Calculated properties

Crystal & Space group & System & Theory & Remark & Result & expt. \\
\hline
tetragonal SrCrF$_4$ (100) & I4/mcm, tetragonal & top layer 2 F, then SrCr & r²SCAN+U & - & γ$_{surf}$ 0.57 J/m^2 & - \\
trigonal La$_9$Al$_3$O$_2$ (0001) & P$\bar{3}$m1, trigonal & top layer La$_3$Al, then O & r2SCAN & - & work function φ 2.98 eV & - \\
Zr3NiRhPdAl3 & P-6 & (10-10) surface, ending in Al over ZrNiAl, Al and Rh and, on the other side, ending in Pd over Zr & r2SCAN & - & mean surface energy γ 2.06 J/m^2; mean tensile surface stress τ (in-plane average) 0.7 N/m & - \\
beta-BaZn$_2$P$_2$ (101) & - & top layer P, then Zn, from the bulk band edges & HSE06 & - & VBM depth below vacuum 4.81 eV & BaZn2P2 (I4/mmm): ionisation energy 4.9 eV (powder, photoelectron yield spectroscopy) \\
4H-SiC & P63mc & O on C's site next to S on C's site & HSE06 & O_C–S_C(+4) may not be converged & pair binding energy (> 0 is attractive) for p-type limit, E$_F$ = E$_v$ -1.71 eV & - \\
wurtz-kesterite Li$_2$ZnSnSe$_4$ & - & Sb dopant on a Sn site, growth conditions most conducive to defect formation & r²SCAN with HSE06 band edges & - & formation energy with the Fermi level at midgap 0.57 eV & - \\
monoclinic GdTa$_3$O$_9$ (10$\bar{1}$) & P2$_1$/m, monoclinic & top layer 2 O, then Gd and O & r2SCAN & - & out-of-plane displacement of outer oxygen atoms (positive away from the slab centre) -0.02 angstrom & - \\
Ca3Ga2P4 & C2/c & P vacancy, site 8f at 0.15 0.09 0.94, in the growth that favours it most & r²SCAN with HSE06 band edges & further charges may be stable & formation energy with the Fermi level at midgap 1.87 eV & - \\
zinc blende ZnS & F$\bar{4}$3m, cubic & defect pair of an Ag dopant on a Zn site and a Zn monovacancy & HSE06 & Ag_Zn–v_Zn(+1) can rearrange into a lower defect; the host may rearrange around Ag_Zn–v_Zn(+1); Ag_Zn–v_Zn can rearrange into a lower defect; another spin is within 0.1 eV & total spin moment for q = +1 0 μB & - \\
fergusonite yttrium orthoniobate & - & neutral Nb monovacancy, Nb-rich regime & r2SCAN & ends as O on Nb's site beside a vacancy of O & unrelaxed defect formation energy 18.55 eV; ΔM$_{net}$ 1 μB & - \\
cubic Bi$_3$Ga$_5$O$_{12}$ & Ia$\bar{3}$d, cubic & Pb dopant on a Bi site & HSE06 & - & transition level (+/-) above E$_v$ 1.14 eV; transition level (+/-) below E$_c$ 3.27 eV & - \\
schafarzikite-type MgSb$_2$O$_4$ & - & O interstitial, growth conditions most conducive to defect formation & r²SCAN with HSE06 band edges & - & formation energy with the Fermi level at midgap 1.97 eV & - \\